DFT results

DFT-HSE06 predicts that monoclinic Sr2Bi2O2S3 in C2/m has a calculated minimum direct band gap of 2.17 eV, a calculated SOC-corrected band gap of 1.65 eV, a volumetric mass density of 5.82 g/cm3 and an E_compound − E_competing phases of 43 meV per atom. r2SCAN+rVV10, from the Fermi surface predicts that monoclinic lithium tin selenide Li3Sn4Se8 in C2/m has a ⟨ħω_p⟩ of 3.14 eV. DFT-r2SCAN gives orthorhombic strontium nickel hydride Sr2Ni10H in Cmmm a maximum local moment m_max of 0.62 Bohr magnetons, a μ0M of 0.31 T, an absolute spin polarisation at the Fermi level of 62 % and a FM stabilisation energy against the most favourable competing order of 10 meV per magnetic atom. B3LYP gives orthorhombic magnesium zinc sulfide MgZnS2 in Pna2_1 a ΔEf of -1.4 eV per atom. Measurements on ZrGa2 (Cmmm) find a volume of 17.69 Å³/atom (diffraction). DFT-r2SCAN gives orthorhombic ZrGa2 intermetallic in Cmmm a V/N of 18 Å3/atom. anisotropic Eliashberg theory in r2SCAN predicts that Y2ZrN3 in P-3m1 has an anisotropic Eliashberg Tc (r2SCAN, with any spin-orbit correction) of 1.0 K. DD-RSH-CAM with spin-orbit coupling gives tetragonal silver aluminum selenide AgAl5Se8 in P-42m a calculated DD-RSH-CAM minimum direct gap minus fundamental gap of 0.28 eV. DFT-r2SCAN gives hexagonal neodymium ruthenium boride NdRu3B2 in P6/mmm a volumetric mass density of 9.68 g/cm3, an E_compound − E_competing phases of 39 meV per atom and a N(EF) of 0.60 per eV per atom. DFT-r2SCAN gives Ni4Si in I4/m a V/N of 10 Å3/atom. r2SCAN+rVV10 gives rhombohedral yttrium bismuth selenide YBiSe3 in R3m a bulk modulus K of 34 GPa. Boltzmann equation in r2SCAN gives orthorhombic hafnium molybdenum nitride Hf3MoN6 in Cmc2_1 an off-diagonal share of the lattice thermal conductivity at 300 K from r2SCAN Boltzmann transport of 6.00 %, a κL,max/κL,min at 300 K (r2SCAN, BTE) of 1.68, a smallest principal value of the lattice thermal conductivity tensor at 300 K from the Boltzmann transport equation with r²SCAN of 4.37 W/(m K), an average phonon linewidth-to-frequency ratio at 300 K from the Boltzmann transport equation with r2SCAN of 1.70 % and a lattice thermal conductivity (κxx + κyy + κzz)/3 at 300 K in r2SCAN of 6.16 W/(m K). r2SCAN+U gives monoclinic dysprosium magnesium rhenium oxide Dy2MgReO6 in P2_1/c (temperature: 300) (remark: without scattering by spins) a lattice thermal conductivity along the most conductive direction at 300 K (BTE, r2SCAN+U) of 4.99 W/(m K), a κl,avg (300 K, isotopically pure, BTE, r²SCAN+U) of 4.73 W/(m K), a BTE-calculated LTC along the a axis at 300 K using r2SCAN+U of 4.77 W/(m K), a b-axis κL at 300 K from the phonon BTE with r2SCAN+U of 4.99 W/(m K) and a κL along c at 300 K (r2SCAN+U, phonon BTE) of 4.55 W/(m K). DFT-r2SCAN gives orthorhombic CaIrGa intermetallic in Pnma a bulk modulus K of 104 GPa. r2SCAN+rVV10, from the optical spectrum gives orthorhombic LaIrIn4 intermetallic in Cmcm a free-carrier plasma frequency ωp of 4.25 eV. ensemble Monte Carlo (on r2SCAN's valleys corrected by HSE06) predicts that monoclinic GeSiSe3 in C2/m has a percentage fall in electron velocity from its maximum on doubling the field of 20 %, a maximum electron drift velocity of 1.42 10⁷ cm/s, an applied field needed to bring electrons to 90% of their highest drift velocity of 60 kV/cm, a Monte Carlo electron mobility along the field of 330 cm²/(V s), a field E_peak of maximum electron drift velocity of 89 kV/cm and an electron ⟨E⟩ at 20 kV/cm of 0.047 eV. r2SCANh, of the electrons alone, at long wavelengths gives monoclinic TiGe2O6 in C2/c a refractive index anisotropy (Δn) of 0.089 and a real part of the refractive index of 1.880. DFT-r2SCAN gives rhombohedral praseodymium osmium oxide Pr6OsO12 in R-3 (remark: 4f moments left out; the magnetic order is undecided) a maximum local moment m_max of 0.91 Bohr magnetons, a μ0M of 0.08 T and a FM stabilisation energy against the most favourable competing order of 1 meV per magnetic atom. DFT-HSE06 predicts that orthorhombic Ba3GeO4 in Pmn2_1 has a ΔEf of -2.3 eV per atom. DFT-r2SCAN predicts that hexagonal Zr4SiC3 in P6_3/mmc has a volumetric mass density of 6.06 g/cm3, an E_compound − E_competing phases of 54 meV per atom, an energy of cohesion of 7.22 eV per atom and a N(EF) of 0.24 per eV per atom. DFT-r2SCAN predicts that orthorhombic Zn2SnSiN4 in Pmn2_1 has a ΔEf of -0.5 eV per atom. DFT-r2SCAN predicts that hexagonal Ti4Al3 intermetallic in P6/mmm has a net magnetization of 0.0 Bohr magnetons per atom. DFT-r2SCAN gives Cd8Te7Se in F-43m an e-ph coupling parameter for 0.1 doped holes per atom using the r²SCAN functional of 0.26, a logarithmic average phonon frequency ω_log at 0.1 holes per atom in r2SCAN of 5.5 meV, an anisotropic Tc at a doping of 0.1 holes per atom (r2SCAN) of 0.0 K and a r2SCAN superconducting transition temperature at a doping of 0.1 holes per atom of 0.0 K. r2SCAN+rVV10 gives monoclinic Y6C3Te2 in C2/m (remark: the magnetic order is undecided) a maximum local moment m_max of 0.04 Bohr magnetons, a μ0M of 0.06 T and an absolute spin polarisation at the Fermi level of 18 %. DFT-r2SCAN gives rhombohedral Ti5Sn2 intermetallic in R-3m a V/N of 18 Å3/atom.